First-principles data

Crystal & Symmetry & Case & Theory & Remark & Result & observed \\
\hline
TiLaP2 & #166 & - & r2SCAN-L & - & atomic volume 20.6 Å^3/atom & - \\
AuAgCa2As2 & #187 & - & AM05 & - & calculated energy gap 0.00 eV & - \\
TaW3S2Se4Te2 & #156 & P3m1 ordering, 4% unlike pairs & MACE-MPA-0 (machine-learned potential) & doubtful: it includes the strain energy of another functional's geometry & E_form -0.53 eV/atom & - \\
NbTiC & #156 & P3m1 ordering, 50% unlike pairs & HSE06 & doubtful: it includes the strain energy of another functional's geometry & E_rel (reference: P-3m1 ordering, 12% unlike pairs) 19.57 meV/atom & - \\
Mg4KPAs2 & #123 & under an applied pressure of 3 GPa & PBEsol & - & calculated energy gap 0.76 eV & - \\
Mn2CaO5 & #59 & - & PBEsol+U & doubtful: the gap is so narrow that the bands may be crossed or inverted & calculated energy gap 0.03 eV & - \\
Sn3VS6Se2 & #5 & - & PBEsol & - & average nearest-neighbor distance at the 6-coordinate V site 2.431 angstrom & - \\
Ni5PtFeMn & #38 & - & HSE06 & - & net magnetic moment μ 1.45 Bohr magnetons per atom & - \\
OsCsBr6 & #166 & under an applied pressure of 1 GPa & rSCAN & - & net magnetic moment μ 0.38 Bohr magnetons per atom & - \\
Rb6GaBAs4 & C2 & on the lattice of Cs6GaBAs4 & HSE06 & - & calculated direct band gap 1.658 eV; hole conductivity effective mass (directional harmonic mean) 1.909 mₑ & - \\
Hf3Pb4O10 & #139 & - & MACE-MPA-0 (machine-learned potential) & - & E_form -2.51 eV/atom & - \\
Ge4Sn4S2Te5Se & #10 & under biaxial strain of +3% in the (001) plane, other dimensions fixed & SOGGA & - & strain energy 16.55 meV/atom; direction-averaged in-plane stress σip (positive for tension) 3.392 GPa & - \\
GaCe & #63 & under biaxial strain of +2% in the (001) plane, other dimensions fixed & rMS-RPBEl & - & net magnetic moment μ 0.58 Bohr magnetons per atom & - \\
Ca3SrO4 & #221 & - & SevenNet-l3i5 (machine-learned potential) & - & shear modulus (VRH average) 63.95 GPa; aggregate Young's modulus Y (VRH) 157.6 GPa; elastic stiffness c11 187.5 GPa; elastic stiffness c12 53.16 GPa; elastic stiffness c44 61.91 GPa; Poisson's ratio νH in the Hill approximation 0.232 & - \\
Mg4Au3Sb & I4/mmm & - & PET-MAD-S 1.6 (machine-learned potential) & doubtful: it relaxed to a cell whose proportions differ from the given one's by over 8% & shear modulus (VRH average) 13.38 GPa; aggregate Young's modulus Y (VRH) 37.60 GPa; elastic stiffness c11 96.52 GPa; elastic stiffness c12 37.50 GPa; elastic stiffness c13 63.39 GPa; elastic stiffness c33 75.01 GPa & - \\
ScMnAsO & P4/nmm & spins up-down-up-down & r²SCAN & - & maximum local spin moment 3.399 μ_B & - \\
GaAu2AsSe4 & #82 & - & PBEsol & - & strong-absorption edge at α = 10 × 10⁴ cm⁻¹ 0.990 eV; 589 nm reflectivity 41.63 %; n at 589 nm 2.864; Im(ñ) at 589 nm 2.167; n at 193 nm 1.798; Im(ñ) at 193 nm 2.035 & - \\
Co5NiCu4 & P3m1 & - & r²SCAN & - & net magnetic moment μ 0.99 Bohr magnetons per atom & - \\
CdSbS2Cl & #12 & - & SOGGA & - & atomic volume 22.7 Å^3/atom & CdSbS2Cl (Pnma): volume = 23.80 Å³/atom (293 K, diffraction) \\
SnCo4Mn3 & #123 & - & SOGGA & - & atomic volume 11.9 Å^3/atom & - \\
Sn8Ir & #189 & - & PET-OMat-S (machine-learned potential) & - & elastic stiffness c44 14.37 GPa; Poisson's ratio νH in the Hill approximation 0.411 & - \\
In2AuTi3 & #123 & - & MACE-MPA-0 (machine-learned potential) & - & elastic stiffness c44 73.02 GPa; Poisson's ratio νH in the Hill approximation 0.301; vL (polycrystal) 4.360 km s⁻¹; vt (polycrystal) 2.327 km s⁻¹; Debye temperature from elastic constants 292.9 K & - \\
Ga4In2Te5Se & #8 & - & PET-MAD-S 1.6+D3(BJ) (machine-learned potential) & without LO-TO splitting & highest optical phonon frequency at Γ 288 cm-1 & - \\
C16H4Cl4N4 & #2 & - & r2SCAN+D3(BJ) & - & cell parameter a 5.755 angstrom; unit-cell parameter b 6.127 angstrom; cell length c 10.38 angstrom; density 1.867 g/cm³; avg. NN distance rNN 1.318 angstrom; shortest N–neighbor distance in the first coordination shell 1.293 angstrom & - \\
Cu4Ti3Co & #99 & - & r²SCAN & - & E_form -0.01 eV/atom & - \\
CuCo2Ca2 & #71 & 120° magnetic spiral & AM05 & - & net magnetic moment μ 0.00 Bohr magnetons per atom & - \\
NiPt4Co2Fe & #10 & (100) biaxial strain, ε = -1% & N12 & - & electronic DOS in a window of about ±0.2 eV centered on the Fermi energy 1.159 states/eV per atom; spin polarization near the Fermi level -57.73 %; maximum local spin moment 2.744 μ_B & - \\
Cd2SeTe & #156 & - & r2SCAN50 & - & calculated direct band gap 3.275 eV & - \\
IrBa2N6 & #225 & - & MACE-MPA-0 (machine-learned potential) & - & lowest zone-center optical phonon frequency (negative if imaginary) -263.6 cm-1 & - \\
Cr2GeN & #194 & at the lattice parameters of Ti2GeN & r²SCAN & - & electronic DOS in a window of about ±0.2 eV centered on the Fermi energy 0.441 states/eV per atom; spin polarization near the Fermi level 14.38 %; maximum local spin moment 2.929 μ_B & - \\
Ca4O2TeSe & Amm2 & - & PBEsol & - & median optical transition energy 5.408 eV & - \\
cubic Hf3N4 & - & (110) biaxial strain, ε = +1.5% & QSGW & - & calculated direct band gap 2.018 eV & unstrained Hf3N4 (I-43d): band gap = 2.05 eV (soft X-ray absorption and emission spectroscopy) \\